Simulation summary

According to PET-OMat-S (machine-learned potential), hexagonal ScV2B6 [P6/mmm] has a ΔEf of -0.8 eV per atom.

At the PET-OMAD-S (machine-learned potential) level, rhombohedral SrPb3S4 [R-3m] (+1% uniaxial strain along [1-100]) shows a cell volume per atom of 26 Å3/atom.

At the r²SCAN level, trigonal Cd3Zn3SeTe5 [P3m1] (at 1 GPa) shows a cell volume per atom of 30 Å3/atom.

According to GGA-PBEsol, rhombohedral RbVCl6 [R-3] has a ΔEf of -1.3 eV per atom.

According to r2SCAN+SOC, MnP-type PtGe (+0.75% biaxial strain in the (100) plane) has a density of electronic states g(E) within roughly 0.2 eV on either side of the Fermi level of 0.258 states/eV per atom, a ΔE vs. the undeformed cell of 1.213 meV atom⁻¹ and a mean in-plane normal stress in the tension-positive convention of 1.534 GPa.

At the DFT-LDA level, orthorhombic Nb3Ru6MnFe2 [Immm] (remark: doubtful: it includes the strain energy of another functional's geometry) shows a ΔEf of 0.1 eV per atom.

Measurements on unstrained PbTe (Fm-3m) find a highest zone-centre phonon of 31.69 cm⁻¹ (300 K, zone-centre TO phonon). At the SG4 level, rock-salt PbTe [Fm-3m] (+3.6% uniaxial strain along [111]) (remark: without LO-TO splitting) shows a top zone-centre optical mode of 52 1/cm.

At the HSE level, monoclinic Ba2Sb2O5 [P21/c] shows an average Sb-site bond length (4 nearest neighbors) of 2.127 Å.